Calculated properties

Ga2AsSb (space group P3m1)
functional: r²SCAN+D3(BJ)
computed energy gap: 0.00 eV
measured: GaAs0.5Sb0.5 (alloy, F-43m): band gap = 0.81 eV

L10 FeNi (space group P4/mmm)
functional: SevenNet-l3i5 (machine-learned potential)
volume: 11.3 Å^3/atom
measured: volume = 11.49 Å³/atom (diffraction)